We ran r²SCAN on neutral O in an interstitial position in magnesium rhodium tin germanide Mg2Rh4SnGe [#123] (32-atom simulation cell) and found that its largest displacement of a host atom is 0.430 Å.
When Au incorporated on the Mo sublattice (site 2 of 2) in molybdenum nitride MoN [#194] (sublattice concentration 1/16) is calculated with PBEsol, the substitutional energy is 5.63 eV.
When anti-rutile Ti2N is calculated with PBEsol, the formation enthalpy is -1.49 eV atom⁻¹. In the lab, it shows a formation enthalpy of -397.4 kJ/mol (handbook value quoted as experimental).
We ran r²SCAN on a neutral vacancy on the O sublattice (next to 1 Na and 3 Zn) in potassium sodium zinc oxide KNaZn3O4 [#8] (27-atom simulation cell) and found that its mean outward displacement of first-shell atoms from the defect site is -0.151 Å and its largest displacement of a host atom is 0.222 Å.
When Li incorporated on the Ag sublattice (site 2 of 2) in Co2AgCu2 intermetallic [#156] (x_Li = 25%) is calculated with HSE12, the density of states within about 0.4 eV of the Fermi energy is 0.256 states/eV per atom, the spin polarisation near the Fermi level is -17.36 %, the M_tot per cell is 16.3 μ_B and the maximum site-projected spin moment is 2.243 μ_B.
We ran HSE06 on Ga incorporated on the Ge sublattice in hafnium germanide Hf2Ge [#140] (sublattice concentration 1/8) and found that its density of states within about 0.4 eV of the Fermi energy is 0.343 states/eV per atom.
We ran LDA on Ag2Cu3NiSn2 [Pm] and found that its density of states within about 0.4 eV of the Fermi energy is 0.372 states/eV per atom.
We ran PBEsol on the (001) surface of Pb2SSe [P4/nmm] (12.3 Å film) and found that its γ_surf is 0.21 J/m2.